First-principles data

Q: What does AM05 give for Sr2HfZrO6 in P4/mbm (-1.2% biaxial strain in the (001) plane)?
A: The calculated minimum direct band gap is 3.785 eV.

Q: What does r2SCAN meta-GGA give for AlInGa2O6 in R3?
A: The calculated minimum direct band gap is 3.441 eV.

Task: estimate the r2SCAN meta-GGA result for HfGeSi2O8 in P3m1, #156 (pressurized to 3 GPa).
Answer: calculated minimum direct band gap 4.918 eV

Task: estimate the DFT (PBE) result for Mo3WS5Se3 in Cm, #8 (+0.75% biaxial strain parallel to (100)).
Answer: calculated minimum direct band gap 1.460 eV

Q: What does HSE06@PBE give for Li7TaS6 in R3?
A: The calculated minimum direct band gap is 2.388 eV.

Q: What does TPSS give for TiZrO4 in P-4m2, #115 (pressurized to 10 GPa)?
A: The calculated minimum direct band gap is 2.507 eV.
As measured, TiZrO4 (alloy, Pbcn) at ambient pressure has a band gap of 3.65 eV (diffuse reflectance at room temperature).

Task: estimate the DFT (PBEsol) result for ScSbSe3 in R3m (at 8 GPa).
Answer: calculated minimum direct band gap 0.764 eV

Task: estimate the DFT-LDA result for ZnTlY3P4 in P-43m, #215.
Answer: calculated minimum direct band gap 1.586 eV

Q: What does HSE06@PBE give for Zn2Na2O3 in P21/c, #14 (-1.2% biaxial strain parallel to (100))?
A: The calculated minimum direct band gap is 2.840 eV.

Task: estimate the DFT (PBE) result for AgLuF4 in R-3m, #166.
Answer: calculated minimum direct band gap 2.297 eV

Task: estimate the HSE06 hybrid DFT result for SnAg2F6 in P-31m, #162.
Answer: calculated minimum direct band gap 3.429 eV

Task: estimate the PBEsol+U result for WMgO4 in Cmcm, #63.
Answer: calculated minimum direct band gap 4.649 eV
In the lab, WMgO4 (wolframite, monoclinic, P2/c) shows a band gap of 4.06 eV.